Computed values

HfFe5Sn2Ge2 in Cm / RPBE / net moment 0.85 μB per atom
HLiO₆V₂ in R3, #146 / DFT-r2SCAN / volume 8.6 Å³ per atom
C₂MoV in Pmma, #51 / WC (remark: doubtful: it includes the strain energy of another functional's geometry) / energy of formation -0.11 eV per atom
rhenium ditelluride in P6₃/mmc, #194 / PW91 / density of states within about 0.2 eV of the Fermi level 0.846 states/eV per atom
C₂Ge₃Si₃Sn₂ in R3m, #160, +2.4% biaxial strain in the (0001) plane, other dimensions held / DFT-PBEsol / density of states within about 0.2 eV of the Fermi level 0.129 states/eV per atom / energy relative to the unstrained cell 12.11 meV/atom / mean in-plane stress, positive in tension 4.165 GPa
rock-salt InSe in Fm-3m / DFT-PBE / lattice constant a 5.923 Å / density 6.194 g/cm³ / mean distance to the nearest neighbour 2.962 Å [expt.: InSe (phase not stated): density = 5.55 g/cm³]
CrGa₄ in C2/m, #12 / DFT-PBE / density of states within about 0.4 eV of the Fermi level 0.487 states/eV per atom / largest spin moment on one atom 2.404 μB
GeN₄O₂Si₂Zr in P1, #1 / LAK (remark: doubtful) / mean electron mass 1.08 electron masses
FeNi in P-6m2, #187, -2.4% uniaxial strain along [1-100] / DFT (LDA) / density of states within about 0.2 eV of the Fermi level 1.054 states/eV per atom / mean Fermi velocity 3.026 10⁵ m/s / spin polarisation near the Fermi level -28.35 % / largest spin moment on one atom 2.220 μB [expt.: unstrained FeNi (alloy, Fm-3m): ordered moment = 2.6 μB (for Fe, neutron diffuse scattering)]
4H-zinc sulfide / DFT (LDA) / hole mass (harmonic mean over directions) 0.377 m_e [expt.: ZnS (phase not stated): hole mass = 0.57 m_e (weighted average)]
GeS₂Se₂Si in C2, #5 / DFT (LDA) / computed band gap 1.45 eV
CGeSiSn in P3m1, #156, at 16 GPa / DFT-r2SCAN / density of states within about 0.4 eV of the Fermi level 0.207 states/eV per atom
PdHg2Zn in Pmm2, -3% biaxial strain in the (001) plane / PET-OMat-S (machine-learned potential) / energy relative to the unstrained cell 6.572 meV/atom / mean in-plane stress, positive in tension -1.912 GPa
C₆GeSi₅ in P3m1, #156, at 2 GPa / PET-MAD-S 1.6 (machine-learned potential) / volume 10.5 Å³ per atom
GaAlN2 in P3m1, +1% biaxial strain in the (0001) plane / HSE06@PBE / computed smallest direct gap 3.775 eV
GeSi₁₂Sn in R3m, #160 / DFT-PBE (remark: doubtful: it includes the strain energy of another functional's geometry) / energy of formation 0.06 eV per atom